DFT results

PtCoFe6 (R-3m, No. 166)
functional: r2SCAN
D_calc: 10.00 g/cm^3
energy above the convex hull of competing phases: 17 meV per atom
atomisation energy per atom: 4.96 eV/atom
total DOS at the Fermi energy: 0.39 per eV per atom

Sc2B (P4_2/mnm, No. 136)
functional: r2SCAN
largest site-resolved magnetic moment: 0.18 μ_B
magnetic polarization J: 0.20 T
unsigned degree of spin polarisation at E_F: 67 %
magnetic energy difference ΔE = E_other − E_FM (lowest-energy other order): 33 meV per magnetic atom

VLu2O5 (C2/m, No. 12)
functional: r2SCAN+U
magnetization M: 0.00 Bohr magnetons per atom

Cd2AlAsS2 (R3m)
functional: r2SCAN+rVV10
G-modulus: 22 GPa
tensile modulus: 58 GPa

B2 HfCo (Pm-3m)
functional: r2SCAN
ΔE_f: -0.41 eV/atom
experimental value: formation enthalpy -85.7 kJ/mol (by direct synthesis calorimetry)

WAlBaNaO6 (P1, No. 1)
functional: r2SCAN
volume per atom: 13.6 Å³/atom

FeMnN (Pmn2_1, No. 31)
functional: r2SCAN
largest site-resolved magnetic moment: 3.05 μ_B
magnetic polarization J: 0.00 T
unsigned degree of spin polarisation at E_F: 0.00 %
magnetic energy difference ΔE = E_other − E_FM (lowest-energy other order): -147 meV per magnetic atom

zirconium(IV) molybdate (C2/m, No. 12)
functional: G0W0@r2SCAN
minimum direct band gap E_g (G0W0 on r2SCAN): 5.03 eV
energy of the minimum direct gap above E_g in r²SCAN-based G₀W₀: 0.19 eV

V2ZrH (C2, No. 5)
functional: r2SCAN
incompressibility: 125 GPa

Li15Mn4O(PO4)3P4 (P2), (103) surface
functional: r2SCAN
remark: perhaps lowered by a distortion
surface energy γ: 0.82 J m-2

Re2MoNaO6 (P-1, No. 2), spin-paired calculation
functional: r2SCAN
D_calc: 8.37 g/cm^3
atomisation energy per atom: 5.67 eV/atom

Ti4Cr2InGe (P-4m2)
functional: r2SCAN
ΔE_f: -0.24 eV/atom

AlIn2AsP2 (C2, No. 5)
functional: r2SCAN+rVV10
ΔE_f: -0.45 eV/atom

GaZn3Mn4 (Im-3m, No. 229)
functional: r2SCAN
G-modulus: 43 GPa
tensile modulus: 110 GPa

GaTlAs2 (I-42d, No. 122), (101) face
functional: r2SCAN+rVV10
surface energy γ: 0.64 J m-2

Al2GaMnTi4 (Pmmm, No. 47)
functional: r2SCAN
G-modulus: 56 GPa
tensile modulus: 144 GPa